DFT results

Crystal  Space group  Case  Functional  Remark  Result  experiment
Ga5InAsSb5  P3m1  -  r²SCAN  -  unit-cell parameter a 4.335 Å; lattice parameter c 21.23 Å; crystal density 5.513 g/cc; mean distance to the closest neighbouring atom 2.622 Å  -
CuV3O8  C2/m  -1% biaxial strain in the (010) plane  PBEsol+DMFT  -  largest persistent d-electron local moment in the paramagnet 0.966 μ_B; largest instantaneous d-shell magnetic moment 1.571 μ_B  -
CuAg4CoW2  P4/mmm  -  PBEsol  -  ΔH_f 0.82 eV per atom  -
barium titanium sulfide  P3m1  -  PBEsol  -  K_0 67 GPa  BaTiS3 (P63/mmc): bulk modulus = 55.4 GPa (powder, synchrotron XRD in a diamond anvil cell)
MgPb2Hg2Te5  Imm2  -  HSE06  -  calculated E_gap 1.03 eV  -
Ru2TaP2  P-3m1  -  SevenNet-l3i5 (machine-learned potential)  without LO-TO splitting  highest phonon wavenumber at q = 0 (without LO–TO splitting) 448 cm-1  -
ordered GaP0.5As0.5  R-3m  -  r²SCAN  -  V/N 21.7 Å³ per atom  -
Ag4CuCl5  R3m  +1.6% biaxial strain in the (0001) plane  r²SCAN  -  CBM effective mass 0.30 m_0  -